Calculated properties

compound, symmetry, system, method, remark, result, expt.
OsRuZr8, P-1, uniaxial strain ∥ [001]: +0.8%, hybrid DFT (HSE06), -, "density of states within about 0.2 eV of the Fermi level 0.882 states/eV per atom; energy relative to the unstrained cell 0.962 meV/atom; uniaxial stress, positive in tension 1.590 GPa", -
C4HfMoTi2, C2/m, ε_biax = -0.75% in the (001) plane, CHGNet 0.3.0 (machine-learned potential), -, volume 10.7 Å³/atom, -
Co3Ni2PdPt2, Pmmm, -, DFT (LDA), -, density of states within about 0.2 eV of the Fermi level 1.232 states/eV per atom; spin polarisation near the Fermi level -66.32 %; largest spin moment on one atom 1.879 μB, -
BiKSeTe, R3m, -, PET-MAD-S 1.6 (machine-learned potential), -, shear modulus (Hill average) 16.36 GPa; Young's modulus (Hill average) 41.29 GPa; elastic constant C11 53.92 GPa; elastic constant C12 15.75 GPa; elastic constant C13 19.53 GPa; elastic constant C33 42.92 GPa, -
AgCoTi2, I4/mmm, -, DFT-PBEsol, -, formation energy -0.03 eV/atom, -
Fe3Au8, C2/m, on the lattice of Fe3Pd8, EAM (force field), -, bulk modulus 253 GPa, -
Pt3Se7TeZr, P3m1, uniaxial strain ∥ [11-20]: -3%, r2SCAN+D3(BJ), -, volume 22.7 Å³/atom, -
AlCu2Rh, Pmm2, -, WC, -, density of states within about 0.2 eV of the Fermi level 0.420 states/eV per atom, -
3R-NbS2, R3m, at 4 GPa, r2SCAN+D3(BJ), -, reflectance at 589 nm 25.81 %; refractive index at 589 nm 3.021; extinction coefficient at 589 nm 0.345; refractive index at 193 nm 1.996; extinction coefficient at 193 nm 2.356, -
Al3SbO7, R3m, -, rSCAN, -, mean electron effective mass 0.53 m_e, -
AlNbO6Pb2, Fm-3m, -, optB88-vdW, -, shear modulus (Hill average) 90.68 GPa; Young's modulus (Hill average) 231.4 GPa; elastic constant C11 265.4 GPa; elastic constant C12 125.8 GPa; elastic constant C44 108.0 GPa, -
Au4Cu5Ta, C2/m, -, DFT-PBEsol, -, volume 14.4 Å³/atom, -
Ca2O4SnZn, P2/m, under 16 GPa pressure, DFT (r2SCAN), -, median energy of the optical transitions 6.257 eV, -
B2Al2P3Sb, Cm, -, MACE-MPA-0+D3(BJ) (machine-learned potential), -, bulk modulus 92 GPa, -
PdSb2U, P4/nmm, ε_biax = +1% in the (001) plane, DFT (LDA), -, density of states within about 0.4 eV of the Fermi level 1.881 states/eV per atom; largest spin moment on one atom 1.744 μB, -
GaPt6Ta, Amm2, -, DFT-PBEsol, -, formation energy -0.62 eV/atom, -
AlPSe, P21/m, -, rev-vdW-DF2, -, volume 25.0 Å³/atom, -
CrSe, P63/mmc, -, MS0, -, volume 19.2 Å³/atom, volume 17.97 Å³/atom (diffraction)
C6H17AsN2O5, P-1, -, r2SCAN+D3(BJ), doubtful: the cell isn't fully relaxed, mean electron effective mass 0.86 m_e, -
Ge2Mg, I4/mmm, -, DFT (r2SCAN), -, bulk modulus 57 GPa, -
CrFe3Nb2, P6_3/mmc, -, rMGGAC, doubtful, net magnetic moment 0.94 μB/atom, -
D03 Fe3Si, -, -, rVV10, -, bulk modulus 211 GPa, -
S5Se3Sn2Zr2, P3m1, under 4 GPa pressure, DFT (LDA), -, calculated band gap 0.28 eV, -
FeMnNiPt, Imm2, -, DFT-PBEsol, -, net magnetic moment 0.00 μB/atom, -